DFT results

Calculations on Al<sub>2</sub>Mn (P4/mmm, #123) with PET-OMat-S (machine-learned potential) yield a formation energy of -0.22 eV/atom. With rev-vdW-DF2, we obtain for dimorphite (tetraarsenic trisulfide) (+1% (001) biaxial strain) a volume of 25.9 Å³/atom. In experiments on unstrained As4S3 (Pnma), the volume is 26.08 Å³/atom (diffraction). With WC, we obtain for AgSbSe<sub>2</sub> (R-3m, #166) a computed band gap of 0.00 eV. Experimentally, AgSbSe2 (Fm-3m) has a band gap of 0.58 eV (298 K). Calculations on In<sub>3</sub>S<sub>2</sub>SeTe (P-1, #2) (P-1 ordering, 60% unlike pairs) with DFT-PBEsol yield a density of states within about 0.4 eV of the Fermi level of 0.212 states/eV per atom and an energy relative to the P-1 order with 80% unlike pairs of 0.744 meV/atom. Calculations on Cd6STe5 (P3m1) with DFT-PBEsol yield a transverse speed of sound in a polycrystal of 1.553 km/s and an elastic Debye temperature of 162.9 K. Calculations on AgMgY<sub>2</sub> (P4mm, #99) with DFT-r2SCAN yield a density of 5.014 g/cm³, a mean distance to the nearest neighbour of 3.097 Å, a lattice constant a of 3.702 Å, a lattice constant c of 7.492 Å and a shortest distance from Ag to another atom of 2.972 Å. With LAK, we obtain for RuNiAu5Al (Pmm2) (remark: doubtful: it includes the strain energy of another functional's geometry) a formation energy of 0.18 eV/atom. Calculations on MoMn3Te8 (R-3m) with PBEsol+DMFT yield a largest lasting moment of a d shell in the paramagnet of 3.088 μB and a largest instantaneous moment of a d shell of 3.324 μB. Calculations on Bi<sub>6</sub>Se<sub>5</sub> (C2/m, #12) with HSE12s+SOC yield a volume of 29.2 Å³/atom. With EV93, we obtain for Sr3N2 (C2/m) a computed smallest direct gap of 1.155 eV. Calculations on Sr4PSbICl (P1) with WC yield a computed band gap of 1.19 eV. With DFT-PBEsol, we obtain for FeY<sub>4</sub>Zn<sub>3</sub> (P4/mmm, #123) a density of states within about 0.2 eV of the Fermi level of 1.126 states/eV per atom, a spin polarisation near the Fermi level of -27.67 %, a shear modulus (Hill average) of 30.12 GPa, a Young's modulus (Hill average) of 78.39 GPa, an elastic constant C11 of 95.73 GPa and an elastic constant C12 of 48.91 GPa.